With r2SCAN+U, we obtain for NiO2Zn in R-3m, rhombohedral a formation energy per atom of -1.41 eV per atom.

Calculations on SrAu2O4 in I41/a with r2SCAN0 yield a formation energy per atom of -1.14 eV per atom.

With the Boltzmann equation for a metal (r2SCAN, scaled by Ziman's formula, with PBEsol's spin-orbit correction), we obtain for hafnium digermanide in P6222, hexagonal a resistivity due to phonon scattering at 77 K, calculated with Ziman's formula of 3.22 μΩ·cm.

Calculations on α-ThSi2-type LaSi2 in I41/amd with r2SCAN yield a smallest zone-centre mode Grüneisen parameter γi (ω > 50 cm⁻¹) of 0.93, a Grüneisen parameter γ of the highest Γ-point mode of 1.14, a frequency shift per unit pressure of the highest Gamma-point phonon of 5.95 cm⁻¹ per GPa, a maximum phonon frequency ω_max at the Gamma point (no NAC) of 414 1/cm, a pressure-induced shift rate of the highest-frequency Raman peak of 5.95 cm⁻¹ per GPa and a bulk modulus B under hydrostatic conditions of 80 GPa.

Calculations on HfNaO4Sc in Pmc21, orthorhombic with Boltzmann equation in r2SCAN yield a coherence fraction κC/(κP + κC) at 300 K from r2SCAN BTE calculations of 9.41 %, a κL anisotropy (max/min) at 300 K from the r²SCAN phonon BTE of 3.46, a lowest directional κL at 300 K (r2SCAN) of 2.86 W m⁻¹ K⁻¹, a mean phonon Γ/ω at 300 K (r2SCAN BTE) of 2.23 % and an average κL at 300 K (BTE, r2SCAN) of 5.27 W m⁻¹ K⁻¹.

Calculations on Ag2S3 in Fdd2, orthorhombic with HSEsol yield a magnetization M of 0.00 Bohr magnetons per atom.

With r2SCAN, harmonic, we obtain for O14SnTi3Y4 in R-3m, rhombohedral a min ω_opt(Γ) (r2SCAN, < 0 if imaginary) of -62 1/cm, a r2SCAN frequency of the highest-lying Γ phonon before the LO-TO correction of 784 1/cm, a lowest cell-doubling phonon frequency (r2SCAN, negative if imaginary) of -61 1/cm, a max. imag. phonon freq. (r2SCAN, listed as negative, 0 if none) of -62 1/cm and a highest r2SCAN phonon frequency of 810 1/cm.

With r2SCANh, we obtain for β-niobium(V) oxynitride a theoretical lowest direct bandgap of 2.83 eV, a crystallographic density Dx of 6.40 g/cc and an E_compound − E_competing phases of -69 meV per atom. In experiments on NbON (P21/c), the band gap is 2.1 eV (film).